La2MnAlO6 (P4/mmm) / LDA / maximum local spin moment 3.106 μB
Ta3FeS6 (P6322), uniaxial [0001] strain of -1.5% / HSE06 / maximum local spin moment 1.237 μB
CoZnTi2O6 (P1) / PBE+U / maximum local spin moment 2.720 μB
MgMn6Sn6 (P6/mmm) / optB88-vdW / maximum local spin moment 2.242 μB; vs experiment: ordered moment 2.29 μB (single crystal, for Mn, 5 K, single-crystal neutron diffraction)
VNbO4 (P-4m2) / PBEsol (remark: doubtful) / maximum local spin moment 1.376 μB
LaVBi3 (Pbcm) / PBE / maximum local spin moment 1.730 μB
KMoAl2F6 (Fm-3m), on the lattice of KMoTl2F6 / LDA / maximum local spin moment 2.362 μB
CsK2Gd3F12 (Cm) / PBE+U / maximum local spin moment 6.840 μB
SrCr3Bi4O12 (Im-3) / r2SCAN / maximum local spin moment 3.470 μB
NaNiAs3O9 (P-6c2) / r2SCAN / maximum local spin moment 1.720 μB
MnZnO3 (R32), (0001) in-plane biaxial strain of +3%, no out-of-plane cell relaxation / r2SCAN / maximum local spin moment 2.490 μB
K6FeO4 (P63mc) / PBE+U / maximum local spin moment 4.130 μB